Calculated properties

formula	space group	system	theory	remark	result	experimental value
gallium(II) sulfide (GaS)	-	free-standing 2D crystal, in-plane εxx = εyy = +3%	r2SCAN	-	energy relative to the unstrained structure 16.48 meV per atom; mean in-plane 2D stress (positive = tensile) 2.996 N/m	-
Li4C2PN3	Amm2	-1.2% uniaxial strain along [001]	PBEsol	-	longest C bond length in the first coordination shell 1.244 angstrom; average transverse strain 0.548 %	-
B1 cesium iodide	-	-	LDA	-	V/N 52.5 Å3/atom	CsI (Pm-3m): volume 47.62 Å³/atom (diffraction)
MoS₃Se₃W₂	-	free-standing 2D crystal, in-plane εxx = εyy = +3%	PBE	-	theoretical E_gap 1.08 eV	-
rhodium aluminide (RhAl)	P3m1, no. 156	-	r2SCAN	-	bulk elastic modulus 159 GPa	-
FePt	P-6m2	-	PBE	-	V/N 14.1 Å3/atom	FePt (P4/mmm): volume 13.80 Å³/atom (diffraction)
CGaGeTa	P3m1, no. 156	-	PET-OMat-S (machine-learned potential)	-	formation energy per atom 0.54 eV/atom	-
ordered CsCl₀.₅Br₀.₅	P4/mmm, no. 123	-	PBEsol	-	static dielectric constant 8.2	-
ordered InAs₀.₂₅P₀.₇₅	Cc, no. 9	-	PBEsol	doubtful: it includes the strain energy of another functional's geometry	formation energy per atom -0.20 eV/atom	-
AsBrZn₂	P2, no. 3	biaxial ε∥ = -0.8%, (001) plane	PBE+D3(BJ)	-	direction-averaged hole mass mh (harmonic mean) 0.303 m_0; energy relative to the unstrained structure 0.762 meV per atom; avg. in-plane stress (+ = tension) -0.555 GPa	-
zinc-blende aluminum phosphide	-	biaxial ε∥ = -2%, (110) plane	PBEsol	without LO-TO splitting	top zone-centre optical mode 451 cm^-1	unstrained AlP (zincblende, F-43m): zone-centre TO phonon 54.5 meV
hexagonal diamond (carbon)	-	-	PBEsol	-	theoretical direct gap Eg,dir 4.926 eV	C (diamond, Fd-3m): smallest direct gap 7.4 eV (300 K)
ordered Sn₀.₁₂₅Si₀.₃₇₅Ge₀.₅	Pmm2, no. 25	-	LDA	-	V/N 22.6 Å3/atom	-
tantalum nitride (TaN)	P6₃mc, no. 186	-	PET-MAD-S 1.6 (machine-learned potential)	-	formation energy per atom -0.93 eV/atom	TaN (phase not stated): formation enthalpy -251 kJ/mol (single crystal, 298 K)
AuRbSe	Cmcm, no. 63	biaxial ε∥ = +3%, (001) plane	r2SCAN	-	energy relative to the unstrained structure 4.989 meV per atom; avg. in-plane stress (+ = tension) 0.763 GPa	-
rutile nickel(II) fluoride	-	-	SevenNet-l3i5 (machine-learned potential)	-	bulk elastic modulus 118 GPa	bulk modulus 119.7 GPa (single crystal, Voigt-Reuss-Hill average of measured single-crystal constants)